{"compound": "rhombohedral Cs4SnGeI12", "space_group": "R-3m", "method": "PET-OMAD-S (machine-learned potential)", "heat of formation [eV atom⁻¹]": -1.02}
{"compound": "rhombohedral Ga4C", "space_group": "R-3m", "method": "SevenNet-l3i5 (machine-learned potential)", "elastic stiffness c44 [GPa]": 13.53}
{"compound": "In3GaTe2Se2", "space_group": "C2", "method": "LDA", "calculated electronic band gap [eV]": 0.20}
{"compound": "rhombohedral GaAlAsSb", "space_group": "R3m", "system": "neutral Al monovacancy (VAl), (0001) biaxial strain ε = +0.8% (indexed on the ordered crystal's axes), 28 atoms per cell", "method": "PBE", "mean radial displacement of the defect's first coordination shell (positive outward) [Å]": -0.119, "largest host-atom relaxation distance [Å]": 0.351}
{"compound": "HfZrNbGeO8", "space_group": "P222", "method": "PBE", "average distance from Ge to its 4 nearest neighbors [Å]": 1.802}
{"compound": "InGaPSb", "space_group": "R3m", "system": "(11-20) surface, 6.3 Å film", "method": "PW91", "ionization energy [eV]": 4.79}
{"compound": "L12 TaCo3", "space_group": "Pm-3m", "system": "(1 1 1) facet, 4.1 Å thick film", "method": "LDA", "remark": "doubtful: it includes the strain energy of another functional's geometry", "surface energy [J m⁻²]": 3.11}
{"compound": "trigonal Cs2PtC2", "space_group": "P-3m1", "system": "(11-20) facet, 8.4 Å thick film", "method": "PBEsol", "ionization energy [eV]": 2.27}
{"compound": "orthorhombic Ge2NCl", "space_group": "Pmn2_1", "system": "atomically thin sheet, layer number N = 1", "method": "rev-vdW-DF2", "calculated min. direct gap [eV]": 1.241}
{"compound": "HfWN2", "space_group": "P-6m2", "method": "SevenNet-l3i5 (machine-learned potential)", "mean atomic volume [Å³/atom]": 11.3}
{"compound": "tetragonal tin(II) oxide", "system": "atomically thin sheet, layer number N = 1", "experiment": "SnO (P4/nmm): electron affinity = 3.8 eV (printed film about 4 nm thick, UPS)", "method": "r2SCAN+D3(BJ)", "electron affinity χ [eV]": 2.33}
{"compound": "tetragonal barium iron arsenide", "space_group": "I4/mmm", "system": "(1 0 1) facet, 7.6 Å thick film", "method": "r2SCAN+rVV10", "remark": "doubtful: it includes the strain energy of another functional's geometry", "surface energy [J m⁻²]": 1.38}
{"compound": "Ti2MoCN2", "space_group": "P-6m2", "system": "S substituting for N, 1 in 8", "method": "LDA", "remark": "doubtful: it includes the strain energy of another functional's geometry", "substitutional energy [eV]": 2.04}
{"compound": "cubic elemental sulfur", "space_group": "Pm-3m", "experiment": "S (Fddd): volume = 25.78 Å³/atom (diffraction)", "method": "PBEsol", "mean atomic volume [Å³/atom]": 16.4}
{"compound": "monoclinic Zn8S4Se3Te", "space_group": "Pm", "method": "Stillinger-Weber (force field)", "bulk modulus B0 [GPa]": 81}
{"compound": "cubic Ba2TiSnO6", "space_group": "Fm-3m", "method": "PBEsol", "theoretical density [g/cm³]": 6.672, "average nearest-neighbor distance [Å]": 2.166, "lattice parameter a [Å]": 8.117, "average distance from Ba to its 12 nearest neighbors [Å]": 2.870}
{"compound": "orthorhombic Co4HfZrSi4", "space_group": "Cmmm", "method": "SCAN", "density of states N(E) averaged over approximately EF ± 0.4 eV [states/eV per atom]": 0.447}
{"compound": "monoclinic hafnium zirconate", "space_group": "P2_1", "system": "(0 0 1) facet, 10.5 Å thick film", "method": "r2SCAN", "ionization energy [eV]": 3.89}
{"compound": "orthorhombic antimony(III) selenide", "space_group": "Pnma", "system": "atomically thin sheet, layer number N = 1", "method": "PBE+D3(BJ)", "heat of formation [eV atom⁻¹]": -0.13}
{"compound": "cubic trigermanium tetranitride", "space_group": "I-43d", "system": "B-on-Ge substitution (BGe), 1-in-12 replacement", "method": "r2SCAN", "net spin magnetization integrated over the cell [μB]": 1, "maximum spin magnetic moment on a single atom [μB]": 0.084}
{"compound": "CoNiBr4", "space_group": "C2/m", "system": "sheet, 1 layer", "method": "AM05", "remark": "doubtful: it includes the strain energy of another functional's geometry", "heat of formation [eV atom⁻¹]": -0.33}
{"compound": "trigonal In3P2Sb", "space_group": "P3m1", "system": "neutral native P interstitial (P(i)), 24-atom supercell under +2% (0001) biaxial strain ({111} of the parent cubic lattice), pure-element chemical potentials", "method": "PBE", "remark": "doubtful: it includes the strain energy of another functional's geometry", "defect formation energy [eV]": 2.05}
{"compound": "monoclinic TiSn2Se6", "space_group": "C2/m", "system": "atomically thin sheet, layer number N = 1", "method": "LDA", "E_vac − EF [eV]": 5.82}
{"compound": "SrCa2F6", "space_group": "I4/mmm", "method": "PET-MAD-S 1.6 (machine-learned potential)", "elastic stiffness c44 [GPa]": 34.12}
{"compound": "monoclinic Ge5Si3", "space_group": "Cm", "system": "Al-on-Ge substitution (AlGe) (site 3 of 5), 1-in-20 replacement", "method": "SevenNet-l3i5 (machine-learned potential)", "substitutional energy [eV]": 0.29}
{"compound": "monoclinic SnGeSi4N8", "space_group": "Pm", "system": "neutral N monovacancy (VN) (site 2 of 8), 28-atom supercell, referenced to the pure elements", "method": "PBE", "defect formation energy [eV]": 2.23}
{"compound": "layered hexagonal aluminium nitride", "system": "(10-10) facet, 11.5 Å thick film", "experiment": "AlN (P63mc): ionisation energy = 9.5 eV (air-exposed epitaxial film, unchanged after sputter and anneal, synchrotron ARUPS)", "method": "PBE+D3(BJ)", "ionization energy [eV]": 4.67}
{"compound": "triclinic ScInSiGeO7", "space_group": "P1", "method": "MACE-MPA-0 (machine-learned potential)", "modulus of rigidity (Hill average) [GPa]": 54.54, "isotropic Young's modulus in the Voigt–Reuss–Hill (VRH) scheme [GPa]": 144.7, "maximum zone-centre phonon frequency ω_max of the modelled cell [1/cm]": 1004, "VRH Poisson's ratio": 0.326, "polycrystalline longitudinal sound velocity [km/s]": 6.905, "shear sound speed (polycrystalline) [km/s]": 3.507}
{"compound": "monoclinic Ni2GeSi", "space_group": "P2_1/m", "system": "(0 1 0) facet, 5.1 Å thick film", "method": "SevenNet-0 (machine-learned potential)", "surface energy [J m⁻²]": 1.28}
{"compound": "hexagonal Sc3Cd", "space_group": "P6_3/mmc", "system": "(0001) facet, 15.6 Å thick film", "method": "PBE", "E_vac − EF [eV]": 3.67}
{"compound": "SnGe2Si5", "space_group": "P3m1", "system": "Sb substituting for Ge (next to 1 Ge and 3 Si), 1 in 8", "method": "PBEsol", "substitutional energy [eV]": 0.75}
{"compound": "Al3As2P", "space_group": "Imm2", "method": "PBE", "maximum zone-centre phonon frequency ω_max of the modelled cell [1/cm]": 408.0}